Formula, Space group, Method, Result, lab value
CuNbO₃, No. 12, r2SCAN, volume 13.7 Å³/atom, volume = 13.54 Å³/atom (diffraction)
Br, No. 87, HSE06+D3, calculated smallest direct gap 2.908 eV, -